Simulation summary

Q: What does hybrid DFT (HSE06) give for BiAuS2 (P3m1)?
A: The calculated electronic band gap is 0.65 eV.

Q: What does hybrid DFT (HSE06) give for CsW2NO2F14 (No. 2)?
A: The calculated electronic band gap is 5.74 eV.

Task: estimate the hybrid DFT (HSE06) result for CsDySiS4 (P212121) (remark: 4f levels left out).
Answer: calculated electronic band gap 3.92 eV

Q: What does r2SCAN+rVV10 give for Ga2GeAs2 (No. 44)?
A: The calculated electronic band gap is 0.82 eV.

Q: What does hybrid DFT (HSE06) give for CuTlPTeSe2 (No. 14)?
A: The calculated electronic band gap is 2.20 eV.

Task: estimate the hybrid DFT (HSE06) result for Bi3W4P3S8 (P3).
Answer: calculated electronic band gap 1.08 eV

Task: estimate the hybrid DFT (HSE06) result for In4Se3 (Pmma).
Answer: calculated electronic band gap 0.00 eV
Measurements on In4Se3 (Pnnm) find a band gap of 0.62 eV (optical measurement).

Task: estimate the DFT (r2SCAN) result for AlN (aluminium nitride) (No. 31).
Answer: calculated electronic band gap 4.66 eV
As measured, AlN (wurtzite, P63mc) has a band gap of 6.0 eV (300 K).

Q: What does r2SCAN+rVV10 give for LiK3Br4 (No. 167)?
A: The calculated electronic band gap is 4.69 eV.

Q: What does hybrid DFT (HSE06) give for perovskite BaZrS3 (Pnma)?
A: The calculated electronic band gap is 1.80 eV.
When it is measured, the band gap is 1.94 eV (powder).

Q: What does hybrid DFT (HSE06) give for Al3Ga3O8 (No. 8)?
A: The calculated electronic band gap is 3.41 eV.

Q: What does hybrid DFT (HSE06) give for TiBeLa3Te3S4 (No. 173)?
A: The calculated electronic band gap is 1.41 eV.

Q: What does r2SCAN+rVV10 give for zinc-blende indium monophosphide?
A: The calculated electronic band gap is 1.06 eV.
Experimentally, InP (F-43m) has a band gap of 1.35 eV (cubic (-43m)).

Task: estimate the hybrid DFT (HSE06) result for Ga8In4Zn2Li6Se12S5 (No. 156).
Answer: calculated electronic band gap 1.45 eV

Q: What does r2SCAN+rVV10 give for ZnAgNaSiS4 (No. 7)?
A: The calculated electronic band gap is 2.74 eV.

Q: What does DFT (r2SCAN) give for 2H-barium nickel trioxide (No. 194)?
A: The calculated electronic band gap is 1.66 eV.

Task: estimate the DFT (r2SCAN) result for Ti4ZrC5 (No. 87).
Answer: calculated electronic band gap 0.00 eV

Q: What does hybrid DFT (HSE06) give for MgZnGe2As4 (I-4)?
A: The calculated electronic band gap is 1.22 eV.

Task: estimate the hybrid DFT (HSE06) result for perfluoromethane phase II.
Answer: calculated electronic band gap 11.71 eV

Q: What does G0W0 with spin-orbit coupling give for Ra2HfO4 (I4/mmm)?
A: The calculated electronic band gap is 5.19 eV.

Q: What does r2SCAN+rVV10 give for Nb2SiTe4 (No. 14)?
A: The calculated electronic band gap is 0.18 eV.
Measurements on Nb2SiTe4 (monoclinic layered, P21/c) find a band gap of 0.3 eV (single crystal, 77 K, ARPES).

Task: estimate the DFT (r2SCAN) result for TiB2O5 (No. 14).
Answer: calculated electronic band gap 2.52 eV

Q: What does DD-RSH-CAM with spin-orbit coupling give for MgNaBr2Cl (No. 62)?
A: The calculated electronic band gap is 6.83 eV.

Task: estimate the HSE06+D3 result for Ag2Sn2Te3 (R-3m).
Answer: calculated electronic band gap 0.66 eV